Simulation summary

According to DFT-HSE06, a (100)-oriented In5N2P2Sb surface (I-4m2) (3.9 Å thin film) (remark: doubtful: the gap is so narrow that the bands may be crossed or inverted) has a computed smallest valence-to-conduction band gap at the same k-point of 0.179 eV. According to PBE0@PBE, a 2D sheet of orthorhombic germanium monosulfide (Pnma) (2L) has a computed smallest valence-to-conduction band gap at the same k-point of 2.696 eV. As measured, bulk GeS (Pnma) has a smallest direct gap of 1.59 eV (single crystal, 295 K, photoreflectance). According to r2SCAN+D3(BJ), a 2D sheet of CaOBr (C2/m) (3L) has a computed smallest valence-to-conduction band gap at the same k-point of 3.544 eV. According to TASK, a 2D sheet of Ge2SeTe (Pmc21) (2L) (remark: doubtful: the cells may differ in a second way, such as a distortion that only some of them made, so their differences needn't come from the stated change) has a computed smallest valence-to-conduction band gap at the same k-point of 0.957 eV.